Calculations on ReSSe (space group #164) with rVV10 yield a volume of 19 A^3/atom.
Calculations on AuF6Ru (space group #148) with PBE0 (remark: not the ground state) yield a volume of 17 A^3/atom.
In experiments on unstrained KNbO3 (P4mm), the volume is 12.98 Å³/atom (diffraction). Calculations on rhombohedral perovskite KNbO3 (+1.5% uniaxial strain parallel to [11-20]) with PET-MAD-S 1.6 (machine-learned potential) yield a volume of 13 A^3/atom.
Calculations on N5Ta2VZr2 (space group #187) with GGA-PBEsol yield a volume of 11 A^3/atom.